{"compound": "AlCuNi", "space_group": "P6_3/mmc, No. 194", "method": "DFT (r2SCAN)", "minimum Ni–Al interatomic distance [angstrom]": 2.35, "first-neighbor distance r(Cu–Cu) [angstrom]": 2.48}
{"compound": "FeLi2O8Rh3", "space_group": "R-3m, No. 166", "method": "r²SCAN+U", "Js [T]": 0.54, "spin polarization at the Fermi level [%]": -96}
{"compound": "MnNb2Ta", "space_group": "I4/mmm, No. 139", "method": "DFT (r2SCAN)", "unscreened Drude ħω_p [eV]": 6.29, "minimum unscreened plasma energy over polarizations [eV]": 4.87, "lowest plasmon energy [eV]": 11.09, "plasmonic figure of merit −ε′/ε″ at 633 nm": 0.02, "solar absorptance αs (opaque) [%]": 35, "light transmittance τv of a 10 nm layer [%]": 16}
{"compound": "Mo2TaV5", "space_group": "I4/mmm, No. 139", "method": "DFT (r2SCAN)", "density of states at the Fermi energy including spin-orbit interaction [per eV per atom]": 1.05}
{"compound": "SmSnF7", "space_group": "P21/c", "method": "DFT (r2SCAN)", "C44 [GPa]": 61.7, "C55 [GPa]": 47.5, "C66 [GPa]": 38.7, "C15 [GPa]": 22.2, "C25 [GPa]": -17.1, "C35 [GPa]": 1.8}
{"compound": "AmCr2O14P4", "space_group": "P-1, No. 2", "method": "r²SCAN+U", "calculated bandgap [eV]": 0.4}
{"compound": "HfCo4Cu", "space_group": "F-43m", "method": "DFT (r2SCAN)", "average Hf Bader charge [e]": 1.61, "average Co Bader charge [e]": -0.36, "average Cu Bader charge [e]": -0.16}
{"compound": "MgNiGa4", "space_group": "Cmcm", "method": "DFT (r2SCAN)", "⟨V_Bader⟩(Mg) [Å³]": 6.5, "⟨V_Bader⟩(Ni) [Å³]": 16.1, "⟨V_Bader⟩(Ga) [Å³]": 18.4}
{"compound": "Ga2RuY", "space_group": "P2_1/m, No. 11", "method": "DFT (r2SCAN)", "C44 [GPa]": 61.0, "C55 [GPa]": 42.5, "C66 [GPa]": 61.3, "C15 [GPa]": -2.9, "C25 [GPa]": 7.4, "C35 [GPa]": -1.5}
{"compound": "AgNa3S2", "space_group": "Ibam, No. 72", "method": "DFT (r2SCAN)", "principal EFG component Vzz at the Ag site [×10²¹ V/m²]": -22.0, "asymmetry parameter η of the Ag EFG tensor": 0.18, "principal EFG component Vzz at the S site [×10²¹ V/m²]": 7.03, "asymmetry parameter η of the S EFG tensor": 0.01, "magnitude of e²qQ/h at the S site [MHz]": 11.8, "highest pure quadrupole resonance frequency of sulfur [MHz]": 5.90}
{"compound": "Al3GaSr2Zn4", "space_group": "P-4m2, No. 115", "method": "DFT (r2SCAN)", "G [GPa]": 35.1, "Young's modulus E [GPa]": 87.7, "Poisson coefficient": 0.25, "density ρ [g cm⁻³]": 4.75, "bulk modulus −V(∂P/∂V) [GPa]": 58.2, "elastic anisotropy index Aᵁ": 0.30}
{"compound": "La2Pt3Au4", "space_group": "Fmmm", "method": "DFT (r2SCAN)", "L* value": 80, "a*": 1, "CIELAB b*": 5, "CIE 1976 a,b chroma": 5}
{"compound": "MgO6Ta2", "space_group": "Pbcn, No. 60", "method": "hybrid DFT (HSE06)", "calculated bandgap [eV]": 5.8, "experimental value": "MgO6Ta2 (P42/mnm): optical gap = 4.28 eV (at an unstated temperature, from the absorption edge in transmission, on a single crystal)"}
{"compound": "As2CeLaO2Zn2", "space_group": "P4mm, No. 99", "method": "DFT (r2SCAN)", "principal EFG component Vzz at the La site [×10²¹ V/m²]": 7.95, "asymmetry parameter η of the La EFG tensor": 0.00, "magnitude of e²qQ/h at the La site [MHz]": 39.6, "highest pure quadrupole resonance frequency of lanthanum [MHz]": 8.49, "principal EFG component Vzz at the Zn site [×10²¹ V/m²]": -0.79, "asymmetry parameter η of the Zn EFG tensor": 0.68}
{"compound": "BeGaI3", "space_group": "Ama2, No. 40", "method": "r²SCAN+rVV10", "occupation n_4s per Ga atom": 1.9, "occupied Ga 4s band centre relative to the VBM [eV]": -3.33, "occupation n_4p per Ga atom": 1.0, "occupation n_5p per I atom": 5.1, "occupied I 5p band centre relative to the VBM [eV]": -2.10}
{"compound": "As2PtSc6Se3", "space_group": "C2/m, No. 12", "method": "DFT (r2SCAN)", "density of states at the Fermi energy including spin-orbit interaction [per eV per atom]": 0.56}
{"compound": "antiperovskite AlCCe3", "method": "DFT (r2SCAN)", "reflectivity at 450 nm [%]": 43, "reflectivity at 550 nm [%]": 50, "reflectivity at 633 nm [%]": 53, "reflectivity at 650 nm [%]": 54}
{"compound": "Ag2NpI8", "space_group": "C2/m", "system": "237Np Mössbauer spectrum", "method": "r²SCAN+rVV10", "isomer shift (IS) at the Np site relative to NpAl2 [mm/s]": 4}
{"compound": "Br5Cs2HgLi", "space_group": "Cmc2_1, No. 36", "method": "r²SCAN+rVV10", "calculated bandgap [eV]": 2.5}
{"compound": "Se11Ta2Tl4", "space_group": "P-1, No. 2", "method": "r²SCAN+rVV10", "E_f [eV atom⁻¹]": -0.6}
{"compound": "GaNi4Zn5", "space_group": "C2/m, No. 12", "method": "DFT (r2SCAN)", "bulk modulus K [GPa]": 130}
{"compound": "La2Pd2Zn15", "space_group": "R-3m, No. 166", "method": "DFT (r2SCAN)", "magnitude of e²qQ/h at the Pd site [MHz]": 50.0, "highest pure quadrupole resonance frequency of palladium [MHz]": 15.0}
{"compound": "CaMgO2", "space_group": "Pmmn, No. 59", "method": "DFT (r2SCAN)", "occupation n_2p per O atom": 5.5, "occupied O 2p band centre relative to the VBM [eV]": -1.41}
{"compound": "HfIn3Na3S8", "space_group": "R-3m, No. 166", "method": "DFT (r2SCAN)", "ab-plane hole mass [m0]": 0.77, "hole eff. mass (c direction) [m0]": 8.3}